First-principles data

When CsAuTe [#51] is calculated with PBE, the density is 5.58 g/cm³, the energy above competing phases is -54 meV/atom and the cohesive energy is 2.79 eV/atom.
When SrBiO2Cl [#63] is calculated with HSE06+D3, the energy of formation is -2.17 eV per atom.
When TeO2 [#4] is calculated with r²SCAN, the volume is 15.9 Å³ per atom. Experiment gives TeO2 (P41212) a volume of 14.70 Å³/atom (diffraction).
When Ca2HfO4 [#14] (gap: HSE06, wavelength: 589, thickness: 500) is calculated with r²SCAN+rVV10, the calculated Kane energy of the transition across the least direct gap is 0.44 eV.
When NbI2Cl2 [Immm] is calculated with r²SCAN+rVV10 (remark: the magnetic order is undecided), the largest atomic moment is 0.27 μB, the magnetisation is 0.00 T, the size of the spin polarisation at Fermi level is 0.0 % and the lead of parallel spins over the best other order is -3 meV per magnetic atom.
When NaAgO2 [#12] is calculated with r²SCAN, the energy of formation is -0.79 eV per atom.
When FeClF2 [#123] is calculated with a test of r²SCAN+U's magnetic order (no splitting calculated), the mean altermagnetic splitting in HSE06 is 0.000 eV.
We ran r²SCAN+U on TbMnO3 [Pnma] (remark: 4f moments left out) and found that its largest atomic moment is 3.35 μB, its magnetisation is 0.82 T and its lead of parallel spins over the best other order is 4 meV per magnetic atom.